Calculated properties

With r2SCAN+U, we obtain for perovskite SrFeO3 a ρ of 5.57 g/cm3 and a density of states at the Fermi level of 0.11 per eV per atom. Experiment gives it a density of 5.488 g/cm³ (perovskite, from unit-cell volume). Calculations on V3C2 (space group No. 63) with DFT (r2SCAN) yield a formation enthalpy of -0.59 eV per atom. With DFT (r2SCAN), we obtain for LiURuO6 (space group P-31c) a calculated direct band gap of 1.24 eV. Calculations on Ba3(AsO4)2 (space group R-3m) with DFT (r2SCAN) yield a ρ of 5.57 g/cm3, an E_hull (compound itself excluded from the hull) of -171 meV atom⁻¹ and a cohesive energy (E_coh) of 5.18 eV per atom. In the lab, Ba3(AsO4)2 (R-3m) shows a density of 5.612 g/cm³ (trigonal). Calculations on Cs3AcF6 (space group R3) with hybrid DFT (HSE06) yield a calculated E_gap of 7.43 eV. Calculations on NbSe2Cl2 (space group No. 2) with r2SCAN+rVV10 yield a formation enthalpy of -1.17 eV per atom. With DFT (r2SCAN), we obtain for AgMn2FeSe4 (space group No. 121) a net magnetic moment μ of 0.00 μB/atom. With DFT (PBEsol), we obtain for TlAgPb2F6 (space group No. 156) a net magnetic moment μ of 0.00 μB/atom. Calculations on Ti4NH3 (space group No. 166) with DFT (r2SCAN) yield a net magnetic moment μ of 0.00 μB/atom. With r2SCAN+U, we obtain for Mn2(SO4)3 (space group No. 5) a volume per atom of 12.1 Å³ per atom. Calculations on ZnAl2O4 spinel with hybrid DFT (HSE06) yield a volume per atom of 9.4 Å³ per atom. Measurements on ZnAl2O4 (Fd-3m) find a volume of 9.44 Å³/atom (diffraction). Calculations on BaMnO2 (space group No. 14) with r2SCAN+U yield a ρ of 5.58 g/cm3 and an E_hull (compound itself excluded from the hull) of 84 meV atom⁻¹. Calculations on Er2Mo2C3 (space group No. 12) with DFT (r2SCAN) yield a ρ of 9.24 g/cm3, an E_hull (compound itself excluded from the hull) of -87 meV atom⁻¹ and a density of states at the Fermi level of 0.22 per eV per atom. With HSEsol, we obtain for Cs3Au3Sb2 (space group No. 166) a volume per atom of 36.0 Å³ per atom. Calculations on HfB2O5 (space group No. 58) with DD-r2SCANH with spin-orbit coupling yield an offset of the lowest direct gap above the band gap computed with DD-r²SCANH of 0.09 eV. Calculations on RbLuW2O8 (space group No. 164) with hybrid DFT (HSE06) yield a calculated E_gap of 6.32 eV. With DFT (PBEsol), we obtain for La2CdAl3 (space group No. 25) a ρ of 5.44 g/cm3 and a density of states at the Fermi level of 0.86 per eV per atom. Calculations on Ba5Bi2O9Cl2 (space group R32) with an optimally tuned hybrid (PBE-based, with a spin-orbit correction) yield a calculated band gap indirectness (E_dir − E_g) from the optimally tuned hybrid of 0.03 eV. With r2SCAN+rVV10, we obtain for OsC2O2Cl2 (space group C2/c) a net magnetic moment μ of 0.00 μB/atom. With DFT (PBE), we obtain for Rb3CrO4 (space group No. 11) a formation enthalpy of -1.84 eV per atom. Calculations on AcNbO4 (space group I41/a) with r2SCAN+rVV10 yield a net magnetic moment μ of 0.00 μB/atom. Calculations on NdTiGe (space group No. 129) with DFT (PBE) yield a ρ of 6.47 g/cm3. Calculations on TaNb2Mn3C (space group No. 43) with DFT (r2SCAN) yield a formation enthalpy of -0.29 eV per atom. Calculations on antiperovskite Sr3PbO with DFT (PBE) yield a formation enthalpy of -1.45 eV per atom. Calculations on TiNb3 (space group No. 225) with DFT (PBE) yield a modulus of elasticity in shear of 22 GPa and an E of 64 GPa. In the lab, Ti0.25Nb0.75 (alloy, Im-3m) shows a Young's modulus of 104 GPa (298 K, dynamic impact). With DFT (PBE), we obtain for Gd2MgSi2 (space group No. 127) a net magnetic moment μ of 0.00 μB/atom. With DFT (PBE), we obtain for Rh2Cu (space group P-3m1) a formation enthalpy of 0.05 eV per atom. Calculations on HfTa4C5 (space group No. 12) with DFT (r2SCAN) yield a net magnetic moment μ of 0.00 μB/atom. With the free ion's multiplets, we obtain for UN (space group No. 166) a free-ion μ_eff of the f ion at room temperature of 3.7 μB. Calculations on LuO(SeH) (space group P4/nmm) with r2SCAN+rVV10 yield a volume per atom of 15.7 Å³ per atom. Calculations on Fe2O3 (space group I212121) with r2SCAN+U yield a ρ of 4.83 g/cm3 and an E_hull (compound itself excluded from the hull) of 43 meV atom⁻¹. As measured, Fe2O3 (hematite, R-3c) has a density of 5.1 g/cm³ (natural mineral). Calculations on (C4H6O2)(Br2) (space group No. 12) with r2SCAN+D4 yield a calculated E_gap of 2.15 eV.